Computed values

1. W [Im3̄m, cubic]: DFT (r2SCAN) density of states within about 0.2 eV of the Fermi energy 0.391 states/eV per atom, mean Fermi speed 8.487 10⁵ m/s, orientationally averaged unscreened plasma frequency 7.511 eV, direction-averaged ρλ 8.870 10⁻¹⁶ Ω m²; vs experiment: plasma energy 6.4 eV; W (Im-3m): product of resistivity and mean free path 10.1 10⁻¹⁶ Ω m² (film, by Fuchs' model, Fuchs-Sondheimer fit of resistivity against thickness)
2. SrSn2Si2 [P-3m1]: DFT (r2SCAN) density of states within about 0.2 eV of the Fermi energy 0.232 states/eV per atom